With LDA, we obtain for Cd3Cu3P4 (space group P-42m) (at 4 GPa) (remark: doubtful) an electronic DOS in a window of about ±0.2 eV centered on the Fermi energy of 0.446 states/eV per atom. Calculations on pyrite-type PtSb2 (space group Pa-3) with PBE yield a mean atomic volume of 23.4 Å³/atom. In experiments on PtSb2 (Pa-3), the volume is 22.28 Å³/atom (diffraction). Calculations on W2MoO9 (space group P-3m1) with PBE (remark: doubtful: the gap is so narrow that the bands may be inverted) yield an electron effective mass of 0.21 m0. Calculations on AlAs (aluminum arsenide) (pressurized to 2 GPa) with PBE+D3(BJ) (remark: without LO-TO splitting) yield a highest phonon wavenumber at q = 0 (without LO–TO splitting) of 371 1/cm. As measured, AlAs (zinc blende, F-43m) at ambient pressure has a highest zone-centre phonon of 363 cm⁻¹ (Raman). With LDA, we obtain for Ga7Sb6As (space group R3m) an electronic DOS in a window of about ±0.4 eV centered on the Fermi energy of 0.039 states/eV per atom. With PBE, we obtain for ordered In0.5Ga0.125Al0.375N (space group Cm) (biaxial ε∥ = +0.5%, (001) plane) a hole eff. mass (directional harmonic avg.) of 0.384 m0, a strain energy Es of 0.509 meV/atom and an average of the two in-plane principal stresses (tension taken as positive) of 1.330 GPa. With SevenNet-l3i5 (machine-learned potential), we obtain for A15 Cr3Ge a mean atomic volume of 12.1 Å³/atom. With PBEsol, we obtain for Sc4AlBN6 (space group P3m1) (using the Ga4AlBN6 cell parameters) a hole eff. mass (directional harmonic avg.) of 2.082 m0. With LDA, we obtain for a sheet of Ga3TeSeS (+3% biaxial strain in its plane) a strain energy Es of 14.61 meV/atom and a mean in-plane 2D stress (positive = tensile) of 2.516 N/m. Calculations on MgNi4O5 (magnesium nickel oxide) (space group P4/mmm) with PBE+U yield a unit cell dimension a of 2.990 angstrom and a lattice parameter c of 21.09 angstrom. Calculations on ordered Ba0.5Sr0.5HfO3 (space group Fm-3m) (biaxial ε∥ = -0.8%, (110) plane) with MACE-MPA-0 (machine-learned potential) yield a strain energy Es of 1.892 meV/atom and an average of the two in-plane principal stresses (tension taken as positive) of -2.644 GPa. With PET-OMat-S (machine-learned potential), we obtain for CuNi (space group P4/mmm) a mean atomic volume of 11.2 Å³/atom. With LDA, we obtain for the Co-Fe compound CoFe (space group Cmmm) a net magnetic moment μ of 2.06 μB per atom. In experiments on CoFe (Pm-3m), the saturation moment per atom is 2.4 μB (nearly complete atomic order). Calculations on HfZr3CN3 (space group Amm2) (uniaxial ε_[001] = -3.6%, ε⊥ = 0) with PBEsol yield a mean nearest-neighbour (NN) spacing of 2.195 angstrom, a smallest first-neighbour distance of nitrogen of 2.179 angstrom and a maximum distance from N to its first-shell neighbors of 2.313 angstrom. Calculations on NbTi3O8 (niobium titanium oxide) (space group C222) with PBEsol yield a net magnetic moment μ of 0.00 μB per atom. With MACE-MPA-0 (machine-learned potential), we obtain for ordered HfSi0.5Ge0.5O4 (space group Pmmm) a bulk elastic modulus of 206 GPa. With PBEsol, we obtain for ordered Mg0.5Zn0.5O (space group Cm) a smallest first-neighbour distance of zinc of 1.967 angstrom and a maximum distance from Zn to its first-shell neighbors of 1.998 angstrom. With CHGNet 0.3.0 (machine-learned potential), we obtain for the Ti-Co-Ga compound TiCoGa5 (space group P4/mmm) (pressurized to 6 GPa) a mean atomic volume of 14.6 Å³/atom. With HSE06, we obtain for Sr2RuSnO6 (strontium ruthenium tin oxide) (space group P4/mmm) a largest on-site spin moment of 1.478 μB. With LAK, we obtain for Pb3SnTi2O9 (space group P4mm) (remark: doubtful: it relaxed to a cell whose proportions differ from the given one's by over 8%) a hole eff. mass (directional harmonic avg.) of 0.707 m0. With SevenNet-0 (machine-learned potential), we obtain for ScYN2 (scandium yttrium nitride) (space group P3m1) a formation energy from the elements of -1.68 eV per atom. Calculations on a free-standing 2D crystal of YTeI with HSE06 yield a computed band gap of 2.73 eV. With HSE06, we obtain for BiRuO3 (bismuth ruthenium oxide) (space group R3m) a net magnetic moment μ of 0.20 μB per atom. With PET-OMat-S (machine-learned potential), we obtain for TlScTe2 (thallium scandium telluride) (space group P4/mmm) a mean atomic volume of 28.1 Å³/atom.